intermetallic Cr$_4$Al (R$\bar{3}$m)
functional: r2SCAN meta-GGA
formation energy: -0.1 eV per atom

orthorhombic RuScSi, (112)-oriented surface
functional: r2SCAN meta-GGA
electron work function: 4.1 eV

OsBr2F2 (Cmmm)
functional: r2SCAN+rVV10
formation energy: -1.1 eV per atom

intermetallic Zr$_2$FeCo$_3$ (R$\bar{3}$m), (10$\bar{1}$1)-oriented surface
functional: r2SCAN meta-GGA
surface formation energy: 2.4 J m-2

Mn4N3 (I4/mmm)
functional: r2SCAN meta-GGA
magnetic polarization (J = μ_0M) from r2SCAN: 0.12 T

niobium iron boride (Nb$_2$FeB$_2$) (P4/mbm)
functional: r2SCAN meta-GGA
volumetric mass density: 7.65 g cm⁻³
formation energy ΔE$_{cp}$ relative to the most competing phases: 18 meV per atom
energy of cohesion: 6.63 eV per atom
D(E$_F$): 0.32 per eV per atom

iron germanide (Fe$_{13}$Ge$_2$) (P$\bar{1}$), (11$\bar{2}$)-oriented surface
functional: r2SCAN meta-GGA
surface formation energy: 2.1 J m-2

magnesium vanadium oxide (MgV$_4$O$_8$) (Imm2)
functional: r2SCAN+U
volumetric mass density: 4.06 g cm⁻³
formation energy ΔE$_{cp}$ relative to the most competing phases: 83 meV per atom

Ag$_3$SbO$_4$ (P$\bar{3}$m1)
functional: r2SCAN meta-GGA
volumetric mass density: 6.65 g cm⁻³
formation energy ΔE$_{cp}$ relative to the most competing phases: 158 meV per atom
energy of cohesion: 3.43 eV per atom

AgAlCr4S8 (F-43m)
functional: HSE06 hybrid DFT
average volume per atom: 18 Å3/atom

SrSiF$_6$ (R$\bar{3}$m)
functional: diffusion Monte Carlo on cohesion (with LDA's fixed nodes, against r2SCAN)
cohesive energy correction ΔE$_{coh}$ from diffusion quantum Monte Carlo: 0.02 eV per atom

InAsO3 (R3m), (12-32) surface
functional: r2SCAN meta-GGA
surface formation energy: 0.8 J m-2

Cs2CuF6 (I4/mmm)
functional: r2SCAN meta-GGA
formation energy: -2.2 eV per atom

β1-Ni$_3$Si
functional: r2SCAN meta-GGA
bulk modulus K: 241 GPa

lithium manganese aluminum fluoride (LiMnAlF$_6$) (P321)
functional: r2SCAN+rVV10
remark: the magnetic order is undecided
magnetic moment per atom: 0.2 Bohr magnetons per atom

intermetallic YGa$_2$ (P6/mmm)
functional: r2SCAN+rVV10
formation energy: -0.8 eV per atom
lab value: formation enthalpy -204 kJ/mol (give or take 0.024, by direct synthesis calorimetry)

ZnYAsO (P4/nmm), (103)-oriented surface
functional: r2SCAN+rVV10
remark: may be polar
surface formation energy: 1.1 J m-2

L12 Zn$_3$Ti (Pm$\bar{3}$m)
functional: r2SCAN meta-GGA
largest site-resolved magnetic moment: 0.70 μB
saturation magnetisation μ_0M_s: 0.00 T
absolute DOS spin polarization at E$_F$: 0.00 %
energetic preference for ferromagnetism over the lowest-lying alternative ordering: -26 meV per magnetic atom

barium calcium magnesium phosphide (BaCaMgP$_2$) (P3m1)
functional: r2SCAN meta-GGA
shear elastic modulus: 28 GPa
modulus of elasticity in tension: 70 GPa

Sr6ScAl(BO3)6 (R-3)
functional: r2SCAN meta-GGA
shear elastic modulus: 55 GPa
modulus of elasticity in tension: 139 GPa

niobium boride (Nb$_2$B$_3$) (Cmcm), (101)-oriented surface
functional: r2SCAN meta-GGA
electron work function: 4.2 eV

Zr4TiN5 (I4/m), (001) surface
functional: r2SCAN meta-GGA
electron work function: 2.2 eV

CdAsP (I2$_1$2$_1$2$_1$)
functional: r2SCAN meta-GGA
formation energy: -0.1 eV per atom

intermetallic Mn$_5$Ir (Cmmm), (110)-oriented surface
functional: r2SCAN meta-GGA
electron work function: 3.7 eV